| compound | symmetry | case | theory | remark | result | measured |
|---|---|---|---|---|---|---|
| B1 sodium chloride | - | - | hybrid DFT (HSE06) | - | theoretical minimum direct band gap 6.439 eV | band gap = 8.5 eV (NaCl type) |
| TaWSi4 | C2/m | +2.4% biaxial strain in the (010) plane | rev-vdW-DF2 | - | DOS within ~0.2 eV of E_F 0.271 states/eV per atom | - |
| tetragonal Ca2HfPbO6 (calcium hafnium lead oxide) | P4/mmm | - | MACE-MPA-0 (machine-learned potential) | without LO-TO splitting | ω_max(Γ) 768 cm-1 | - |
| monoclinic HfZr2O6 (hafnium zirconium oxide) | C2 | - | DFT (PBEsol) | - | θ_D^el 195.5 K | - |
| tetragonal Hg2SeS | P-4m2 | - | DFT (PBE) | - | mean atomic volume 29.1 Å³ per atom | - |
| trigonal La-Sc-In compound La2ScIn9 | P-3m1 | - | DFT (PBEsol) | - | lattice parameter a 6.547 Å; lattice parameter c 8.004 Å; crystal density 7.580 g cm⁻³; average nearest-neighbor distance 3.194 Å | - |
| tetragonal niobium oxytrichloride | P4_2/mnm | under an applied pressure of 3 GPa | rev-vdW-DF2 | - | mean atomic volume 20.2 Å³ per atom | NbOCl3 (P42/mnm) at ambient pressure: volume = 23.40 Å³/atom (diffraction) |
| tetragonal W3MoO12 (tungsten molybdenum oxide) | P4 | biaxial ε_∥ = -2%, (001) plane | DFT (PBE) | - | lattice parameter a 5.185 Å; crystal density 6.306 g cm⁻³; average nearest-neighbor distance 1.817 Å; longest W bond length in the first coordination shell 1.904 Å | - |
| tetragonal ScBN2 | P4/mmm | - | DFT (PBE) | - | average Fermi velocity 4.610 10⁵ m/s; G_VRH 122.9 GPa; Hill-averaged Young's modulus 306.0 GPa; stiffness matrix element C11 432.5 GPa; stiffness matrix element C12 41.78 GPa; stiffness matrix element C13 131.9 GPa | - |
| rhombohedral Hf4C3N | R-3m | biaxial ε_∥ = +1.2%, (11-20) plane | DFT (PBEsol) | - | DOS within ~0.2 eV of E_F 0.156 states/eV per atom; elastic strain energy 6.091 meV per atom; mean biaxial stress (tension positive) 6.725 GPa | - |
| rhombohedral SrFe2HfO6 (strontium iron hafnium oxide) | R32 | same cell size and shape as SrAl2HfO6 | DFT (PBEsol) | - | magnetic moment 0.57 Bohr magnetons per atom | - |
| HgZnCl4 (mercury zinc chloride) | - | nanosheet, +3% in-plane uniaxial strain perpendicular to the shortest lattice vector, other dimensions fixed | revPBE | - | CBM depth below vacuum 5.04 eV | - |
| La4MgOS6 | P63mc | +3% uniaxial strain along [0001] | DFT (PBE) | - | hole effective mass (harmonic mean over directions) 0.784 m₀; elastic strain energy 6.380 meV per atom; uniaxial tensile stress (negative in compression) 3.039 GPa | - |
| orthorhombic Pb3SeO6 | Cmcm | same cell size and shape as Pb3SO6 | rVV10 | - | theoretical E_gap 1.47 eV | - |
| cubic BaCaHf2O6 (barium calcium hafnium oxide) | Fm-3m | - | PBEsol+U | without LO-TO splitting | ω_max(Γ) 853 cm-1 | - |
| orthorhombic MgHf2O5 (magnesium hafnium oxide) | Cmcm | - | DFT (PBE) | - | CBM effective mass 0.49 m₀ | - |